DFT-r2SCAN run on rhombohedral Hf3Mg2N4 (#166) finished: bulk elastic modulus = 165 GPa
r2SCAN+rVV10 run on triclinic Bi2AgI7 (#2) finished: bulk elastic modulus = 14 GPa
DFT-r2SCAN run on antifluorite SnMg2 (#225) finished: bulk elastic modulus = 46 GPa; vs observed: bulk modulus = 41.3 GPa (Voigt average from measured stiffnesses)
DFT-r2SCAN run on monoclinic MnGeO4 (#14) finished: bulk elastic modulus = 251 GPa
DFT-r2SCAN run on orthorhombic Ca2N (#60) finished: bulk elastic modulus = 55 GPa; vs observed: Ca2N (R-3m): bulk modulus = 48.9 GPa (powder, synchrotron XRD in a diamond anvil cell without pressure medium)
r2SCAN+rVV10 run on rhombohedral Be5Te4Se (#160) finished: bulk elastic modulus = 64 GPa
DFT-r2SCAN run on orthorhombic RhTe2 (#62) finished: bulk elastic modulus = 71 GPa
DFT-r2SCAN run on monoclinic SrCaO4 (#5) finished: bulk elastic modulus = 86 GPa
r2SCAN+rVV10 run on tetragonal SnIn2MgP4 (#121) finished: bulk elastic modulus = 67 GPa
r2SCAN+U run on orthorhombic MnLu2BaO5 (#62) finished: bulk elastic modulus = 139 GPa
r2SCAN+rVV10 run on cubic SiPF7 (#198) finished: bulk elastic modulus = 11 GPa
DFT-r2SCAN run on triclinic Sr4GeSiB4O14 (#1) finished: bulk elastic modulus = 95 GPa
r2SCAN+rVV10 run on tetragonal Cu4S5 (#121) finished: bulk elastic modulus = 97 GPa
DFT-r2SCAN run on rhombohedral TaHf3C2N2 (#166) finished: bulk elastic modulus = 282 GPa
r2SCAN+rVV10 run on FeHfTe (F-43m) finished: bulk elastic modulus = 160 GPa
DFT-PBEsol run on CaGa3AlThN6 (P1) finished: bulk elastic modulus = 152 GPa
DFT-r2SCAN run on hexagonal WB4 (#194) finished: bulk elastic modulus = 305 GPa; vs observed: WB4 (hexagonal hP10, P63/mmc): bulk modulus = 262.5 GPa (single crystal, 295 K, single-crystal X-ray diffraction under pressure to 54 GPa)
DFT-r2SCAN run on rhombohedral Al10BeO16 (#160) finished: bulk elastic modulus = 215 GPa
DFT-r2SCAN run on Sc3AlB4N2 (R-3m) finished: bulk elastic modulus = 209 GPa
DFT-r2SCAN run on orthorhombic AlScN2 (#26) finished: bulk elastic modulus = 159 GPa
DFT-r2SCAN run on YCrWO6 (P312) finished: bulk elastic modulus = 166 GPa
DFT-r2SCAN run on orthorhombic CoErB4 (#65) finished: bulk elastic modulus = 201 GPa
DFT-PBEsol run on AlAs finished: bulk elastic modulus = 72 GPa; vs observed: bulk modulus = 74 GPa (X-ray diffraction in a diamond anvil cell)
r2SCAN+rVV10 run on tetragonal Be13Zn3Cd4Te20 (#115) finished: bulk elastic modulus = 55 GPa
r2SCAN+rVV10 run on rhombohedral Mg7Cs4Ge6Sb10 (#161) finished: bulk elastic modulus = 38 GPa
DFT-r2SCAN run on rhombohedral TiNiO3 (#161) finished: bulk elastic modulus = 200 GPa
DFT-r2SCAN run on hexagonal AlInO3 (#194) finished: bulk elastic modulus = 208 GPa
DFT-r2SCAN run on tetragonal CdMg2N2 (#139) finished: bulk elastic modulus = 85 GPa
DFT-r2SCAN run on orthorhombic In2CdGeN4 (#62) finished: bulk elastic modulus = 144 GPa
DFT-r2SCAN run on Sr4Ni3H12 (Im-3m) finished: bulk elastic modulus = 67 GPa
r2SCAN+U run on monoclinic MoMgCa2O6 (#14) finished: bulk elastic modulus = 149 GPa
DFT-r2SCAN run on cubic Co4TiSc3 (#229) finished: bulk elastic modulus = 112 GPa